Computed values

## AgBaFS in P4/nmm, No. 129
PET-OMAD-S (machine-learned potential) results
remark: without LO-TO splitting
top zone-centre optical mode: 277 1/cm

## PbSe$_3$Ti in P4mm, No. 99
GGA-PBEsol results
remark: without LO-TO splitting
top zone-centre optical mode: 357 1/cm

## AgBaSb in P6$_3$/mmc, No. 194
GGA-PBEsol results
remark: without LO-TO splitting
top zone-centre optical mode: 150 1/cm

## L12 Cu$_3$Pt, +1.5% biaxial strain in (111), no Poisson relaxation
r²SCAN results
remark: without LO-TO splitting
top zone-centre optical mode: 219 1/cm

## Al$_2$TaTi in P4/mmm, No. 123
GGA-PBEsol results
remark: without LO-TO splitting
top zone-centre optical mode: 311 1/cm

## HgSSeZn in R3m, No. 160
PET-OMAD-S (machine-learned potential) results
remark: without LO-TO splitting
top zone-centre optical mode: 270 1/cm

## antifluorite magnesium stannide, at p = 1.5 GPa
GGA-PBEsol results
remark: without LO-TO splitting
top zone-centre optical mode: 227 1/cm
measured: Mg2Sn (antifluorite, Fm-3m) at ambient pressure: highest zone-centre phonon = 221 cm⁻¹ (ceramic, 300 K, Raman spectroscopy)

## AlB2-type scandium diboride
GGA-PBEsol results
remark: without LO-TO splitting
top zone-centre optical mode: 768 1/cm

## Al$_5$NbTaTi in P4/mmm, No. 123
GGA-PBEsol results
remark: without LO-TO splitting
top zone-centre optical mode: 333 1/cm

## AuGeZn$_2$ in F$\bar{4}$3m, No. 216
GGA-PBEsol results
remark: without LO-TO splitting
top zone-centre optical mode: 115 1/cm

## Ba2CaN2 in I4/mmm
PET-OMat-S (machine-learned potential) results
remark: without LO-TO splitting
top zone-centre optical mode: 437 1/cm

## c-boron nitride
LDA results
remark: without LO-TO splitting
top zone-centre optical mode: 1068 1/cm
measured: highest zone-centre phonon = 1056 cm⁻¹ (zinc blende (cubic), Raman scattering)